First-principles data

| compound | space group | case | functional | remark | result | measured |
|---|---|---|---|---|---|---|
| Nb3Pd2 | I4/mmm | +3% biaxial strain in the (001) plane | AM05 | - | D(E) averaged from about 0.2 eV below to about 0.2 eV above E_F 0.908 states/eV per atom | - |
| LiSb3O4Cl2 | Amm2 | - | MACE-MPA-0 (machine-learned potential) | - | bulk modulus B_0 37 GPa | - |
| KLiAgVTe4 | I-4 | - | DFT (LDA) | - | volume 29.6 Å^3/atom | - |
| Co2GaGe | Fm-3m | - | DFT-r2SCAN | - | a 5.734 angstrom; density 9.166 g/cc; average nearest-neighbor distance ⟨d_NN⟩ 2.483 angstrom | - |
| NbTi2C2N | P3m1 | - | MACE-MPA-0 (machine-learned potential) | - | volume 10.4 Å^3/atom | - |
| K2HgSnTe4 | I-42m | - | PET-OMAD-S (machine-learned potential) | - | bulk modulus B_0 19 GPa | - |
| CoPt5Fe2 | I4/mmm | - | HSEsol | - | D(E) averaged from about 0.2 eV below to about 0.2 eV above E_F 0.268 states/eV per atom; electron spin polarization in an energy window around E_F -3.60 %; maximum local spin moment 3.701 Bohr magnetons | - |
| Ti2Mo2Pt | I4/mmm | - | DFT-r2SCAN | - | D(E) averaged from about 0.2 eV below to about 0.2 eV above E_F 0.517 states/eV per atom; Drude ħω_p (rms average over x, y and z) 4.484 eV; Drude ħω_p (ab-plane component) 4.903 eV; Drude plasma energy ħω_p along the c axis 3.500 eV; product of resistivity and electron mean free path, averaged over directions 12.86 10⁻¹⁶ Ω m²; resistivity–mean free path product in the basal plane 10.77 10⁻¹⁶ Ω m² | - |
| scheelite calcium tungsten oxide | - | uniaxial strain ∥ [001]: -1.5% | OFR2 | - | volume 12.7 Å^3/atom | unstrained CaWO4 (I41/a): volume = 13.03 Å³/atom (diffraction) |
| KLiMg2Bi2 | P4mm | - | PET-OMat-S (machine-learned potential) | - | arithmetic mean of the Voigt and Reuss shear moduli 6.89 GPa; isotropic Young's modulus in the Voigt–Reuss–Hill (VRH) scheme 18.00 GPa; elastic stiffness constant C11 42.57 GPa; elastic stiffness constant C12 -0.07 GPa; elastic stiffness constant C13 5.55 GPa; elastic stiffness constant C33 32.07 GPa | - |
| ordered Mo0.25W0.75O3 | Cm | - | DFT-HSE06 | - | mean nearest-neighbour (NN) distance of tungsten for a coordination number of 6 1.927 angstrom; mean nearest-neighbour (NN) distance of molybdenum for a coordination number of 6 1.925 angstrom | - |
| YInSc2Te2 | P4mm | (001) in-plane biaxial strain of -0.8% | DFT-r2SCAN | - | lowest ω_opt(Γ) (< 0 if imaginary) 31.64 cm^-1 | - |
| zinc-blende MgSe | F-43m | +1.2% biaxial strain in the (111) plane | DFT-r2SCAN | - | lowest ω_opt(Γ) (< 0 if imaginary) 265.6 cm^-1; direction-averaged optical dielectric constant 4.240; zero-frequency electronic refractive index (directional average) 2.059; refractive index difference n_e − n_o -0.005 | unstrained MgSe (halite type, Fm-3m): refractive index = 2.48 (at 589 nm); unstrained MgSe (rock-salt, Fm-3m): electronic permittivity = 5.95 |
| Ti4C5 | I4/m | in the Ti4O5 lattice | DFT-r2SCAN | - | D(E) averaged from about 0.2 eV below to about 0.2 eV above E_F 0.360 states/eV per atom | - |
| FeRu3Pt4 | I4/mmm | - | DFT-r2SCAN | not the ground state; doubtful: a missing or small moment may come from starting with too little spin, or none | mixing enthalpy with respect to P4/mmm FePt and P4/mmm RuPt -7.825 meV atom⁻¹ | - |
| MgZr3 | I4/mmm | (001) in-plane biaxial strain of +1.5% | DFT (LDA) | - | theoretical VBM–CBM gap 0.00 eV | - |
| MgFePt2 | P4/mmm | under biaxial strain of +1% in the (001) plane, other dimensions fixed | DFT-r2SCAN | without LO-TO splitting | maximum zone-center phonon frequency (no LO-TO splitting) 296 cm^-1 | - |
| LuSc3N2O3 | Cm | - | DFT-r2SCAN | - | highest phonon frequency at q = 0 for the cell used in the calculation 765.7 cm^-1; mixing enthalpy with respect to C2/m Lu4N2O3 and C2/m Sc4N2O3 10.65 meV atom⁻¹ | - |
| Hf2WB2 | P4/mbm | - | PBEsol+SOC | - | D(E) averaged from about 0.2 eV below to about 0.2 eV above E_F 0.472 states/eV per atom | - |
| Hf3TaBi2P2 | P3m1 | - | SCAN+rVV10 | - | enthalpy of formation -0.72 eV/atom | - |
| Ga4Sn2TeS | I-4 | - | DFT (LDA) | - | theoretical VBM–CBM gap 0.00 eV | - |
| Cd4Mg3Se2Te5 | R3m | - | DFT-HSE06 | - | theoretical VBM–CBM gap 1.48 eV | - |
| In4Ga2AsP3Sb2 | P1 | - | DFT-PBEsol | - | bulk modulus B_0 59 GPa | - |
| HfTiTa2Ge2 | P4mm | - | DFT (LDA) | doubtful: it includes the strain energy of another functional's geometry | mixing enthalpy with respect to P4/nmm HfTaGe and P4/nmm TiTaGe 9.368 meV atom⁻¹ | - |
| Ge5C3 | Cm | +2% biaxial strain in the (001) plane, other dimensions held | DFT (LDA) | - | D(E) averaged from about 0.2 eV below to about 0.2 eV above E_F 0.107 states/eV per atom; energy relative to the unstrained structure 9.855 meV atom⁻¹; average of the two in-plane principal stresses (tension taken as positive) 5.500 GPa | - |
| TiNbNi2Zn2 | P-3m1 | pressure: 5 GPa | DFT-r2SCAN | - | a 4.216 angstrom; c-axis length 5.062 angstrom; density 8.288 g/cc; average nearest-neighbor distance ⟨d_NN⟩ 2.467 angstrom; minimum first-shell coordination distance d_min of Zn 2.435 angstrom; first-shell Zn bond distance (max.) 2.763 angstrom | - |
| Ga2O3 | R3m | -0.5% biaxial strain in the (0001) plane | BEEF-vdW | - | theoretical minimum direct energy gap 1.798 eV | unstrained Ga2O3 (β, C2/m): smallest direct gap = 4.9 eV (ARPES) |
| Zr3PtAl3Si2 | P-62m | - | DFT-PBEsol | - | enthalpy of formation -0.85 eV/atom | - |
| KAlS2 | I-4m2 | - | revTPSS | - | enthalpy of formation -1.28 eV/atom | - |
| HfTiMoZn | F-43m | - | MS1 | - | enthalpy of formation -0.15 eV/atom | - |
| CaZn2O3 | P63mc | - | DFT (LDA) | - | theoretical minimum direct energy gap 1.431 eV | - |
| Ba3Al2Zn | P4/mmm | - | PET-OMAD-S (machine-learned potential) | - | bulk modulus B_0 25 GPa | - |